Computed values

In experiments on bulk CdTe (phase not stated), the band gap is 1.44 eV (298 K, one of two phases listed, phase not identified). A (001) slab of orthorhombic CdTe (Pnma) (7.7 Å thick) was studied in TPSS (remark: doubtful: the cells may differ in a second way, such as a distortion that only some of them made, so their differences needn't come from the stated change), where its calculated band gap equals 1.62 eV.
A nanosheet of monoclinic AuBr4Tl (C2/m) (3-layer) was studied in HISS+SOC, where its calculated band gap equals 1.93 eV.
A (100) slab of tetragonal Br5NiRb2 (I4mm) (18.6 Å thick) was studied in DFT (PBEsol), where its calculated band gap equals 0.26 eV.
Measurements on bulk CeRh2B2C (I4/mmm) find a band gap of 0 eV (a metal, no gap). The (100) surface of CeRh2B2C (I4/mmm) (5.7 Å film) was studied in BEEF-vdW, where its calculated band gap equals 0.00 eV.
In the lab, As2In5P3 (alloy, F-43m) shows a band gap of 0.93 eV (film, 4 K, photoluminescence). Within HSE06 hybrid DFT, a (11-20) slab of rhombohedral As2In5P3 (R-3m) (5.8 Å thick) is found to have a calculated band gap of 0.00 eV.
Within HSE06 hybrid DFT, the (010) surface of In3NAsSb (Cm) (8.2 Å film) is found to have a calculated band gap of 1.19 eV.
A (110) slab of tetragonal MoNiPdPt (P4mm) (3.8 Å thick) was studied in HISS+SOC, where its calculated band gap equals 0.00 eV.
A (100) slab of tetragonal Ag2GeHgTe4 (I-42m) (12.7 Å thick) was studied in HSE06 hybrid DFT, where its calculated band gap equals 1.24 eV.